| Compound | Space group | Case | measured | Method | Result |
|---|---|---|---|---|---|
| monoclinic VZrGaBi₂O₉ | Cm | - | - | r²SCAN+rVV10 | calculated density 7.06 g/cm³; energy relative to the most stable decomposition products 98 meV atom⁻¹; cohesive energy (E_coh) 5.47 eV per atom |
| CuTe | P3m1 | (0001) surface | - | r²SCAN+rVV10 | surface energy 0.26 J/m^2 |
| orthorhombic In₄NiSr | Cmcm | - | - | DFT (r2SCAN) | shear modulus μ 30 GPa; modulus of elasticity in tension 77 GPa |
| RbScHf3N5 | R3m | - | - | DFT (r2SCAN) | calculated density 9.24 g/cm³; energy relative to the most stable decomposition products 22 meV atom⁻¹; cohesive energy (E_coh) 6.54 eV per atom; DOS at the Fermi level 0.11 per eV per atom |
| triclinic V₃CeCa₃NaO₁₃ | P-1 | - | - | r²SCAN+U | E_form -2.97 eV per atom |
| orthorhombic Sn₂InS₄ | Cmmm | V_In× | - | DFT (r2SCAN) | net magnetic moment of the vacancy supercell relative to the pristine supercell 0.00 μ_B |
| tetragonal Al₂Ir₄CsAs₂ | P4/mmm | - | - | DFT (r2SCAN) | average volume per atom 19.4 Å^3/atom |
| orthorhombic MgSiN2 | Pna21 | - | band gap 5.6 eV (wurtzite-type superstructure, orthorhombic, powder, X-ray absorption and emission spectroscopy) | hybrid DFT (HSE06) | theoretical band gap 5.53 eV |